We ran PET-OMat-S (machine-learned potential) on trigonal Cd$_6$SeS$_2$Te$_3$ [P31m] and found that its atomic volume is 32 Å³/atom.

When HgZrS3 [R-3c] is calculated with LDA, the atomic volume is 22 Å³/atom.

We ran PBE on wurtzite magnesium sulfide and found that its atomic volume is 23 Å³/atom. Measurements on MgS (Fm-3m) find a volume of 17.61 Å³/atom (diffraction).

We ran PBE on cubic TiTaSr$_2$O$_6$ [Fm-3m] and found that its atomic volume is 13 Å³/atom.

When monoclinic Sn$_2$SSe [P2$_1$/m] is calculated with rev-vdW-DF2, the atomic volume is 26 Å³/atom.

We ran SevenNet-l3i5 (machine-learned potential) on trigonal In$_3$Pd$_2$ [P-3m1] and found that its atomic volume is 21 Å³/atom.

When monoclinic Ga$_6$P$_3$Sb$_2$As [Pm] is calculated with MACE-MPA-0 (machine-learned potential), the atomic volume is 24 Å³/atom.

When tetragonal MgCaSr$_2$F$_8$ [I4/mmm] is calculated with PBEsol, the atomic volume is 14 Å³/atom.

When monoclinic Ga$_2$AlIn$_3$N$_6$ [Cm] is calculated with PBEsol+D3, the atomic volume is 13 Å³/atom.

When alpha-platinum dioxide [P-3m1] is calculated with LDA, the atomic volume is 11 Å³/atom.

We ran PBEsol on LiSr3SbO6 [R-3c] and found that its atomic volume is 14 Å³/atom.

When L10 PdNi is calculated with PET-OMat-S (machine-learned potential), the atomic volume is 13 Å³/atom.

When monoclinic SnSi$_5$Ge$_6$ [Cm] is calculated with PBE, the atomic volume is 23 Å³/atom.

We ran SevenNet-l3i5 (machine-learned potential) on tetragonal Ti$_2$ZrHfPb$_4$O$_{12}$ [I4mm] and found that its atomic volume is 14 Å³/atom.

When rhombohedral NiCdSe$_2$ [R3m] is calculated with PBE, the atomic volume is 24 Å³/atom.

We ran LDA on monoclinic PbSnPBr [P2/m] and found that its atomic volume is 27 Å³/atom.

We ran CHGNet 0.3.0 (machine-learned potential) on GaN (gallium nitride) and found that its atomic volume is 12 Å³/atom. When it is measured, the volume is 11.52 Å³/atom (diffraction).

We ran PBEsol on monoclinic Ge$_5$SnSiC$_5$ [Pm] and found that its atomic volume is 14 Å³/atom.

We ran PET-OMat-S (machine-learned potential) on TiRuNiAl [P4mm] and found that its atomic volume is 14 Å³/atom.

We ran LDA on ferroelectric lithium niobate and found that its atomic volume is 10 Å³/atom. Experimentally, LiNbO3 (R3c) has a volume of 10.62 Å³/atom (293 K, diffraction).

When Ti3CN2 [Immm] is calculated with PET-OMat-S (machine-learned potential), the atomic volume is 10 Å³/atom.

When monoclinic Ni$_4$GeSi$_3$ [Pm] is calculated with r2SCAN, the atomic volume is 12 Å³/atom.

When orthorhombic Li$_4$GeO$_4$ (lithium orthogermanate) [Cmcm] is calculated with SevenNet-0+D3(BJ) (machine-learned potential), the atomic volume is 10 Å³/atom. When Li4GeO4 (Cmcm) is measured, the volume is 9.60 Å³/atom (diffraction).

When rhombohedral In$_2$SeS [R3m] is calculated with PET-OMAD-S+D3(BJ) (machine-learned potential), the atomic volume is 26 Å³/atom.